Li2GaRhTi2O8 (P43212) / r²SCAN / atomic volume 10.4 Å³ per atom
Hg7MoSbP12 (P-3) / r2SCAN+rVV10 / crystallographic density D_x 6.98 g/cc / decomposition energy ΔE_d (compound minus competing phases) 218 meV per atom / cohesion energy 2.57 eV atom⁻¹
LiGdMg2B8F32 (C2/m) / HSE / calculated bandgap energy 8.37 eV
LaSe2 (P21/c) / HSE / calculated smallest valence-to-conduction band separation at the same k-point 1.28 eV / bandgap calculated with spin–orbit coupling (SOC) 0.75 eV / crystallographic density D_x 6.29 g/cc / decomposition energy ΔE_d (compound minus competing phases) -5 meV per atom [experiment: LaSe2 (P21/c): band gap 1.06 eV (film, optical transmission)]
Sn3Zn2Hg2GeP8 (P-4) / r2SCAN+rVV10 / shear elastic modulus 40 GPa / Young's modulus E 101 GPa
CrZn3N4 (Pmn21) / r²SCAN / atomic volume 11.3 Å³ per atom
MnF2 (Pbca) / r2SCAN+U / shear elastic modulus 39 GPa / Young's modulus E 104 GPa [experiment: MnF2 (rutile, P42/mnm): shear modulus 31.65 GPa (300 K, Hill average of single-crystal constants, pulse ultrasonic)]
PtKP (Pnma) / GGA-PBEsol / atomic volume 22.1 Å³ per atom
Be3MgTe4 (Pmn21) / HSE / atomic volume 24.9 Å³ per atom
Ag2Te3O8 (P21/c) / HSE / calculated bandgap energy 2.71 eV
Rh6LaPbNaB7N7Te12 (P3) / r2SCAN+rVV10 / net magnetic moment μ 0.00 μB per atom
ThBaSbS (P4/nmm) / r2SCAN+rVV10 / ΔH_f -1.75 eV atom⁻¹
LiAlSi2As4 (P-42c) / r²SCAN / atomic volume 21.6 Å³ per atom
HgMg2S3 (Cmc21) / r2SCAN+rVV10 / ΔH_f -1.16 eV atom⁻¹
V2RhGaO8 (C2/m) / r2SCAN+U / net magnetic moment μ 0.00 μB per atom
AlZnON (Pmc21) / r²SCAN / calculated bandgap energy 2.48 eV
Ba8AuTa15O88P16 (R3) / r²SCAN / ΔH_f -2.86 eV atom⁻¹
HfRaN2 (Pbca) / r²SCAN / atomic volume 20.0 Å³ per atom
NaBC (P63/mmc) / r²SCAN / atomic volume 9.4 Å³ per atom
ScTlB (R-3m) / r²SCAN / atomic volume 17.0 Å³ per atom
Ir3PtPb4O14 (Pmna), neutral vacancy on the O sublattice, O-rich limit / r²SCAN / defect formation energy 0.22 eV
Pd2TlO4 (I41/a), (110) surface / r²SCAN / WF 5.92 eV
Mg2Au3TaO6 (C2/m) / r²SCAN / crystallographic density D_x 9.85 g/cc / decomposition energy ΔE_d (compound minus competing phases) 38 meV per atom / cohesion energy 5.15 eV atom⁻¹
K2W4O13 (potassium tetratungstate) (P-3) / r²SCAN / calculated bandgap energy 2.50 eV